Calculated properties

compound	symmetry	case	theory	remark	result	experiment
hexagonal dipalladium silicide	-	-	GGA-PBE	-	density of states within about 0.2 eV of the Fermi level 0.222 states/eV per atom	-
face-centered cubic titanium	-	(111) in-plane biaxial strain of +0.8%	r²SCAN	-	density of states within about 0.2 eV of the Fermi level 1.584 states/eV per atom; mean Fermi velocity 3.426 10⁵ m/s; Drude plasma energy (mean over directions) 5.555 eV; Drude plasma energy (in the basal plane) 5.565 eV; Drude plasma energy (along c) 5.536 eV; resistivity times mean free path, ρλ (mean over directions) 6.043 10⁻¹⁶ Ω m²	unstrained Ti (P63/mmc): plasma energy = 2.52 eV (Drude fit by eye to infrared optical constants)
TiAlN2	I-42d	on the lattice of GaAlN2	GGA-PBEsol	-	density of states within about 0.2 eV of the Fermi level 0.558 states/eV per atom	-
B2 TaMo	-	-	r²SCAN	-	density of states within about 0.2 eV of the Fermi level 0.619 states/eV per atom; mean Fermi velocity 7.591 10⁵ m/s	-
MgZnSn	F-43m	-	DFT-LDA	-	density of states within about 0.2 eV of the Fermi level 0.225 states/eV per atom; mean Fermi velocity 9.071 10⁵ m/s; shear modulus (Hill average) 27.67 GPa; Young's modulus (Hill average) 72.10 GPa; elastic constant C11 92.40 GPa; elastic constant C12 45.22 GPa	-
Li2AuSn	F-43m	-	DFT-LDA	-	density of states within about 0.2 eV of the Fermi level 0.241 states/eV per atom; mean Fermi velocity 10.86 10⁵ m/s	-
Al2N	I41/amd	-	r2SCAN+D3(BJ)-ATM	-	density of states within about 0.2 eV of the Fermi level 0.370 states/eV per atom; Drude plasma energy (mean over directions) 5.859 eV; Drude plasma energy (in the basal plane) 6.601 eV; Drude plasma energy (along c) 3.979 eV; resistivity times mean free path, ρλ (mean over directions) 9.754 10⁻¹⁶ Ω m²; resistivity times mean free path, ρλ (in the basal plane) 7.600 10⁻¹⁶ Ω m²	-
hexagonal palladium monotelluride	-	(0001) in-plane biaxial strain of +0.75%	DFT-LDA	-	density of states within about 0.2 eV of the Fermi level 0.495 states/eV per atom; mean Fermi velocity 5.930 10⁵ m/s; energy relative to the unstrained cell 1.254 meV/atom; mean in-plane stress, positive in tension 1.423 GPa	-
TiNbMoAl	F-43m	-	GGA-PBE	doubtful	density of states within about 0.2 eV of the Fermi level 0.378 states/eV per atom	-
AlB2-type scandium diboride	-	-	GGA-PBE	-	density of states within about 0.2 eV of the Fermi level 0.312 states/eV per atom; mean Fermi velocity 5.951 10⁵ m/s	-
YCd	Pm-3m	-	r2SCAN+rVV10	-	density of states within about 0.2 eV of the Fermi level 0.855 states/eV per atom; mean Fermi velocity 4.265 10⁵ m/s	-
NaCl-type lanthanum monosulphide	-	-	RPBE	-	density of states within about 0.2 eV of the Fermi level 0.611 states/eV per atom; mean Fermi velocity 6.634 10⁵ m/s; Drude plasma energy (mean over directions) 5.579 eV; resistivity times mean free path, ρλ (mean over directions) 11.52 10⁻¹⁶ Ω m²	-
ordered Ta0.4Nb0.6	R-3m	-	LDA (VWN)	-	density of states within about 0.2 eV of the Fermi level 1.313 states/eV per atom	-
Ti2InN MAX phase	-	-	DFT-LDA	-	density of states within about 0.2 eV of the Fermi level 0.570 states/eV per atom	-
LaB6 (lanthanum hexaboride)	Pm-3m	-2.4% biaxial strain parallel to (001), zero out-of-plane strain	GGA-PBE	-	density of states within about 0.2 eV of the Fermi level 0.125 states/eV per atom; energy relative to the unstrained cell 19.65 meV/atom; mean in-plane stress, positive in tension -13.34 GPa	-
WC-type tantalum(III) nitride	-	[1-100] axis strained uniaxially by +1.5%	GGA-PBEsol	-	density of states within about 0.2 eV of the Fermi level 0.033 states/eV per atom; energy relative to the unstrained cell 4.246 meV/atom; uniaxial stress, positive in tension 8.581 GPa	-
KRh2P2	I4/mmm	-	r2SCAN+rVV10	-	density of states within about 0.2 eV of the Fermi level 0.276 states/eV per atom	-
ZrS (zirconium monosulfide)	P4/nmm	-	GFN1-xTB (tight binding)	-	density of states within about 0.2 eV of the Fermi level 3.375 states/eV per atom; mean Fermi velocity 0.827 10⁵ m/s	-
AgCuTi2	P3m1	using the AgCuAl2 cell parameters	r2SCAN+SOC	-	density of states within about 0.2 eV of the Fermi level 0.733 states/eV per atom; mean Fermi velocity 2.050 10⁵ m/s	-
LiRhAl2	Fm-3m	-	r²SCAN	-	density of states within about 0.2 eV of the Fermi level 0.356 states/eV per atom; mean Fermi velocity 8.569 10⁵ m/s	-
AlB2-type MgB2	P6/mmm	-	GGA-PBEsol	-	density of states within about 0.2 eV of the Fermi level 0.233 states/eV per atom; mean Fermi velocity 8.437 10⁵ m/s; shear modulus (Hill average) 119.1 GPa; Young's modulus (Hill average) 283.1 GPa; elastic constant C11 428.0 GPa; elastic constant C12 59.74 GPa	shear modulus = 115.6 GPa (polycrystal, 295 K, resonant ultrasound spectroscopy), Young's modulus = 385 GPa (single crystal, 60 mN load, inclusion grains in sintered sample, nanoindentation)
TaMoN	P3m1	-	GGA-PBEsol	-	density of states within about 0.2 eV of the Fermi level 0.605 states/eV per atom; mean Fermi velocity 5.630 10⁵ m/s; shear modulus (Hill average) 102.9 GPa; Young's modulus (Hill average) 275.3 GPa; elastic constant C11 411.6 GPa; elastic constant C12 149.2 GPa	-
TiMoSiC	P63mc	-	GGA-PBE	-	density of states within about 0.2 eV of the Fermi level 0.379 states/eV per atom	-
Cu3Au-type Pt3Sn	-	-	GGA-PBEsol	-	density of states within about 0.2 eV of the Fermi level 0.296 states/eV per atom; mean Fermi velocity 3.161 10⁵ m/s; Drude plasma energy (mean over directions) 2.358 eV; resistivity times mean free path, ρλ (mean over directions) 30.51 10⁻¹⁶ Ω m²	-
Ag (metallic silver)	-	-	GGA-PBEsol	-	density of states within about 0.2 eV of the Fermi level 0.263 states/eV per atom; mean Fermi velocity 14.21 10⁵ m/s; shear modulus (Hill average) 35.14 GPa; Young's modulus (Hill average) 95.95 GPa; elastic constant C11 143.4 GPa; elastic constant C12 106.1 GPa	shear modulus = 27 GPa (isotropic), Young's modulus = 75.8 GPa (fcc, average), C11 = 124 GPa (single crystal, 300 K), C12 = 89.7 GPa (single crystal, 293 K, isothermal)
PbS (lead monosulfide)	P42/mmc	-	r²SCAN	-	density of states within about 0.2 eV of the Fermi level 0.550 states/eV per atom; mean Fermi velocity 3.244 10⁵ m/s	-
CaPd2P2	I4/mmm	-	LAK	-	density of states within about 0.2 eV of the Fermi level 0.351 states/eV per atom	-
hexagonal rhenium diboride	-	[0001] axis strained uniaxially by -1%	GGA-PBEsol	-	density of states within about 0.2 eV of the Fermi level 0.204 states/eV per atom; Drude plasma energy (mean over directions) 6.128 eV; Drude plasma energy (in the basal plane) 4.612 eV; Drude plasma energy (along c) 8.372 eV; resistivity times mean free path, ρλ (mean over directions) 10.92 10⁻¹⁶ Ω m²; resistivity times mean free path, ρλ (in the basal plane) 17.14 10⁻¹⁶ Ω m²	-
Zr2TaWN2	P4mm	-	GGA-PBEsol	-	density of states within about 0.2 eV of the Fermi level 0.797 states/eV per atom; shear modulus (Hill average) 67.17 GPa; Young's modulus (Hill average) 178.1 GPa; elastic constant C11 319.1 GPa; elastic constant C12 236.6 GPa; elastic constant C13 75.38 GPa	-
Au	Fm-3m	-	DFT-LDA	-	density of states within about 0.2 eV of the Fermi level 0.286 states/eV per atom; mean Fermi velocity 13.30 10⁵ m/s; Drude plasma energy (mean over directions) 8.918 eV; resistivity times mean free path, ρλ (mean over directions) 8.364 10⁻¹⁶ Ω m²	plasma energy = 8.6 eV (Drude fit to optical data)
AuZn2	Fm-3m	-	GGA-PBE	-	density of states within about 0.2 eV of the Fermi level 0.356 states/eV per atom; mean Fermi velocity 11.44 10⁵ m/s	-
cubic rhenium(VI) oxide	-	uniaxially strained by -2.25% along [110], zero transverse strain	GGA-PBE	doubtful	density of states within about 0.2 eV of the Fermi level 0.212 states/eV per atom	-